B1 lithium chloride by r2SCAN => ε_s 12.0; vs expt.: static permittivity 11.95
Eu1 K1 P1 Se4 (#11) by LAK => a-axis lattice constant 7.020 Å, lattice constant b 7.038 Å, cell parameter along the c axis 8.950 Å, β 106.83 degrees; vs expt.: a = 6.847, b = 6.952, c = 9.044 Å (crystal structure refinement, on the paper's own axes)
Ba1 O9 Si3 Ti1 (#188) by r2SCAN0 => a-axis lattice constant 6.620 Å, cell parameter along the c axis 9.736 Å; vs expt.: a = 6.6, c = 9.71 Å (benitoite)
otavite (cadmium carbonate) by PBEsol => calculated E_g (direct) 3.73 eV
dhcp La (P63/mmc) by revTPSS => volume 35.4 Å3/atom; vs expt.: volume 37.42 Å³/atom (diffraction)
Ba5 Nb4 O15 (#164), at the r2SCAN geometry by r2SCAN with independent particles and HSE06's gap, where absorption reaches 1 per μm => calculated optical band gap 4.56 eV; vs expt.: band gap 3.8 eV
ReCl3 (R-3m) by r2SCANh => calculated E_g (direct) 1.70 eV
post-perovskite calcium iridate by r2SCAN+D4 => C33 369 GPa, C44 70.1 GPa, C66 83.3 GPa
Na1 O6 Si2 V1 (#15) by r2SCAN => shear modulus of a randomly oriented polycrystal 75.3 GPa, polycrystalline Young's modulus E 188 GPa, Poisson's ratio (polycrystalline average) 0.249, C11 232 GPa, C12 93.4 GPa, C13 54.6 GPa
CuSO4·5H2O (#2) by SCAN => E_form -1.14 eV atom⁻¹; vs expt.: formation enthalpy -2279.7 kJ/mol for CuSO4(H2O)5
zirconium trisulfide (#11) by HSE06 => calculated E_g 1.98 eV; vs expt.: optical gap 2.17 eV (monoclinic, single crystal, optical transmission)
pyrochlore Sn2Ta2O7 by r2SCAN => volume 13.7 Å3/atom; vs expt.: volume 13.04 Å³/atom (diffraction)
CsCl-type TiCo by HSEsol => E_form -0.46 eV atom⁻¹; vs expt.: formation enthalpy -82.6 kJ/mol (298 K, direct synthesis calorimetry)
monoclinic Cu2GeS3 (Cc) by r2SCAN => cohesive energy 3.83 eV atom⁻¹
caesium chromate (#62) by optB88-vdW => a-axis lattice constant 8.405 Å, lattice constant b 6.279 Å, cell parameter along the c axis 11.155 Å; vs expt.: a = 8.363, b = 6.226, c = 11.135 Å (diffraction, on the paper's own axes)
chalcopyrite cadmium silicon arsenide by BLYP => E_form -0.13 eV atom⁻¹; vs expt.: formation enthalpy -74.5 kJ/mol, or -0.193 eV/atom
Ga1 Y1 (#63) by r2SCAN => a-axis lattice constant 4.320 Å, lattice constant b 10.872 Å, cell parameter along the c axis 4.070 Å; vs expt.: a = 4.302, b = 10.86, c = 4.073 Å (diffraction, on the paper's own axes)
vanadium(III) oxide chloride (#59) by rVV10 => μ_spin(V) 1.46 Bohr magnetons; vs expt.: ordered moment 1.3 μB (for V, roughly, at 2 K, by neutron diffraction, on a powder)
alpha-lithia by r2SCAN => C33 217 GPa, C44 61.5 GPa, C66 61.5 GPa; vs expt.: C44 59 GPa (300 K, inelastic neutron scattering)
chalcopyrite copper indium sulfide (#122), at the r2SCAN geometry by PBE0 => calculated E_g 1.82 eV; vs expt.: band gap 1.53 eV (chalcopyrite, 300 K)
herzenbergite (tin(II) sulfide) by vdW-DF3-opt2 => E_form -0.54 eV atom⁻¹; vs expt.: formation enthalpy -102 kJ/mol, or -0.529 eV/atom
aluminium bromide (#14) by PET-MAD (a learned potential that was trained on r2SCAN), at its own relaxed structure and not DFT's => E_form -1.25 eV atom⁻¹; vs expt.: formation enthalpy -527 kJ/mol, or -1.37 eV/atom (298 K)
cubic perovskite CsCaCl3 (Pm-3m) by optB88-vdW => volume 31.0 Å3/atom
Ce1 P2 S7 Tl2 (#14) by SCAN => a-axis lattice constant 9.451 Å, lattice constant b 6.735 Å, cell parameter along the c axis 20.667 Å, β 108.74 degrees
K4 Nb2 S11 (#29) by LDA => E_form -0.97 eV atom⁻¹
stannite-type CCoTS, at the r2SCAN geometry by G₀W₀@HSE06 with spin-orbit coupling => calculated E_g 1.43 eV
lanthanum nickel carbide (#38) by BEEF-vdW => E_form -0.25 eV atom⁻¹
KAg2PS4 (I-42m) by HSE06 => calculated E_g 2.41 eV; vs expt.: band gap 2.92 eV (powder, optical absorption edge)
Cd4As2I3 (Pa-3) by HSE06+D3 => calculated E_g 2.28 eV
cubic Laves phase ZrFe2 by LDA => volume 13.1 Å3/atom; vs expt.: volume 14.83 Å³/atom (diffraction)
Zr2SnC MAX phase (P63/mmc) by LDA => C33 257 GPa, C44 102 GPa, C66 89.8 GPa
Heusler Pd2TiSn (#225) by PBE+D3 => magnetic moment 0.00 μ_B/atom